Simulation summary

K2Au2P2Se6 in C2/m was studied in HSE06, where its calculated minimum vertical gap between the valence and conduction bands equals 1.82 eV. Measurements on it find a band gap of 1.93 eV (powder, 295 K, diffuse reflectance absorption edge).